DFT results

formula	symmetry	system	functional	remark	result	experiment
lutetium aluminum tantalum oxide LuAlTa$_{2}$O$_{8}$	Imm2, #44	on the lattice of ScAlTa2O8	HSE06 hybrid DFT	-	calculated electronic band gap 4.54 eV	-
Be$_{2}$GeSiP$_{4}$	I-4, #82	-	r2SCAN meta-GGA	-	mean atomic volume 17.1 Å^3/atom	-
GeTiO3	R-3	-	DD-r2SCANH	-	calculated lowest direct bandgap 2.742 eV	-
ordered W$_{0.375}$Mo$_{0.625}$	Im-3m, #229	-	HSE06 hybrid DFT	doubtful: it includes the strain energy of another functional's geometry	formation energy per atom 0.00 eV/atom	-
titanium platinum nitride Ti$_{2}$PtN	R-3m, #166	-	r2SCAN+SOC	-	mean atomic volume 12.6 Å^3/atom	-
cesium rubidium calcium antimonide CsRbCa$_{2}$Sb$_{2}$	P4mm, #99	on the lattice of CsRbCa2Bi2	HISS+SOC	-	calculated electronic band gap 2.08 eV	-
chalcopyrite ZnGeSb$_{2}$	-	+3% biaxial strain in the (001) plane, other dimensions held	DFT-LDA	-	lowest ω$_{opt}$(Γ) (< 0 if imaginary) 56.52 1/cm	-
NiSrSO$_{6}$	P312, #149	-	DFT (PBEsol)	-	incompressibility 127 GPa	-
Ga3AlN2As2	Cm	-	DFT (PBEsol)	without LO-TO splitting	highest phonon wavenumber at q = 0 (without LO–TO splitting) 541 1/cm	-
InBSb$_{2}$	P-4m2, #115	-	PET-MAD-S 1.6 (machine-learned potential)	-	lowest ω$_{opt}$(Γ) (< 0 if imaginary) 72.51 1/cm	-
rubidium silver oxide RbAgO$_{2}$	Cmcm, #63	-	DFT (PBEsol)	-	mean atomic volume 21.0 Å^3/atom	-
GaAlIn4P2Sb4	P1, No. 1	-	r2SCAN meta-GGA	-	density 5.151 g/cc; mean NN distance 2.539 Å; length of lattice vector a 7.552 Å; lattice constant b 7.591 Å; c 7.596 Å; Al–neighbour distance averaged over the 4 closest atoms 2.597 Å	-
MgCd2HgTe4	P-42m	at 1 GPa	MACE-MPA-0 (machine-learned potential)	-	mean atomic volume 35.4 Å^3/atom	-
Sb$_{2}$S$_{3}$	P-3m1, #164	-	HSE06+D3	-	mean atomic volume 24.8 Å^3/atom	Sb2S3 (Pnma): volume = 24.41 Å³/atom (diffraction)
Rh$_{2}$PdSn intermetallic	I4/mmm, #139	-	PET-MAD-S 1.6 (machine-learned potential)	-	elastic stiffness constant C$_{44}$ 102.7 GPa; ν$_{H}$ 0.353; isotropic aggregate V$_{P}$ 4.632 km s⁻¹; S-wave velocity of the polycrystalline material 2.206 km s⁻¹; elastic Debye temperature θ$_{D}$ 296.9 K	-
thallium gallium aluminum nitride Tl$_{2}$Ga$_{2}$AlN$_{5}$	R3m, #160	-	r2SCAN+SOC	-	formation energy per atom -0.09 eV/atom	-
SiSn	P-6m2	+0.8% biaxial strain in the (0001) plane	WC	-	calculated electronic band gap 0.00 eV	-
NiPd$_{5}$Ag$_{2}$ intermetallic	P2/m, #10	-	r2SCAN meta-GGA	-	N(E) within ~0.2 eV of E$_{F}$ 0.760 states/eV per atom; DOS spin polarization near E$_{F}$ -44.22 %; maximum spin magnetic moment on a single atom 1.274 Bohr magnetons	-
ordered Zn$_{0.5}$Hg$_{0.5}$S	Pmn2$_{1}$, #31	-0.75% biaxial strain in the (001) plane	TASK	-	calculated lowest direct bandgap 1.724 eV	-
Cd2SnS2Se	P3m1	-	r2SCAN meta-GGA	-	lowest ω$_{opt}$(Γ) (< 0 if imaginary) 57.30 1/cm	-
Y$_{3}$AsTe$_{2}$	P-3m1, #164	-0.75% biaxial strain in the (0001) plane	HISS+SOC	-	N(E) within ~0.2 eV of E$_{F}$ 0.390 states/eV per atom; elastic strain energy 1.088 meV/atom; half-trace of the in-plane stress tensor (compression negative) -0.796 GPa	-
Sn3Pb3S2Se4	C2	-0.5% biaxial strain in the (010) plane	r2SCAN meta-GGA	-	elastic strain energy 0.417 meV/atom; half-trace of the in-plane stress tensor (compression negative) -0.484 GPa	-
Rb$_{2}$PoI$_{6}$	I4/m, #87	-	r2SCAN meta-GGA	-	ε$_{s}$ 9.1	-
B$_{3}$N$_{2}$P	I-4m2, #119	at 6 GPa	PET-MAD-S 1.6 (machine-learned potential)	-	mean atomic volume 7.4 Å^3/atom	-